DFT results

| Crystal | Space group | Case | measured | Theory | Remark | Result |
|---|---|---|---|---|---|---|
| monoclinic PdN₆H₁₂O₄ | C2/m | +1.2% (001) biaxial strain | - | r2SCAN+rVV10 | - | distance from H to its farthest first-shell neighbor 1.018 Å; out-of-plane strain ε_⊥ for the (001) orientation -1.327 % |
| Cs3ClBr2 | P-6m2 | - | - | LDA | without LO-TO splitting | ω_max(Γ) 146 cm-1 |
| hafnium niobium sulfide (HfNbS₄) | - | 2D slab, +1% equibiaxial in-plane strain | - | PBEsol | - | DOS near E_F (about ±0.2 eV) 0.436 states/eV per atom |
| tetragonal yttrium gallium oxide (YGaO₃) | I4/mcm | - | - | PBE | - | D_calc 6.084 g/cm³; average nearest-neighbour interatomic distance 2.037 Å; lattice constant a 5.419 Å; c-axis lattice parameter 7.682 Å; average nearest-neighbor distance at the 4-coordinate Y site 2.347 Å |
| orthorhombic gallium aluminum phosphide (GaAl₂P₃) | C222 | -1% (010) biaxial strain | - | PBEsol | - | lattice constant a 5.407 Å; lattice parameter b 16.54 Å; c-axis lattice parameter 5.405 Å; D_calc 2.976 g/cm³; average nearest-neighbour interatomic distance 2.355 Å; shortest Al nearest-neighbour distance 2.357 Å |
| rhombohedral NbTiCSi | R3m | - | - | r2SCAN | - | D_calc 5.524 g/cm³; average nearest-neighbour interatomic distance 2.287 Å; lattice constant a 3.080 Å; c-axis lattice parameter 19.85 Å; average nearest-neighbor distance at the 3-coordinate Ti site 2.102 Å |
| trigonal Li₂Cs₂TeSe₃ | P3m1 | under an applied pressure of 0.5 GPa | - | PBE+D3(BJ) | doubtful | hole eff. mass (directional harmonic avg.) 1.627 mₑ |
| monoclinic zirconium tantalum nitride (ZrTa₂N₃) | C2/m | uniaxial strain ∥ [001]: -0.75% | - | PBE | - | volume per atom 11.2 Å³ per atom |
| fcc Ir | Fm-3m | - | C44 = 256 GPa (fcc, 298 K), Poisson's ratio = 0.2495 (cubic, 298 K), longitudinal speed of sound = 5.32 km/s (polycrystal), transverse speed of sound = 3.14 km/s (cubic, 0 K), Debye temperature = 420 K (calorimetric, fit of specific heat) | LDA | - | elastic tensor component C44 288.6 GPa; ν_H 0.247; polycrystalline P-wave velocity 5.676 km/s; polycrystalline shear wave velocity 3.290 km/s; elastic Debye temperature θ_D 451.3 K |
| GaCrP | P-62m | +0.8% uniaxial strain along [1-100] | - | RPBE | - | net magnetic moment μ 0.22 μ_B/atom |
| orthorhombic Pb₂SbVO₆ | Amm2 | - | - | WC | - | net magnetic moment μ 0.14 μ_B/atom |
| Ni2SiO4 | Fd-3m | spins alternating (001) planes | - | PBE | - | net magnetic moment μ 0.00 μ_B/atom |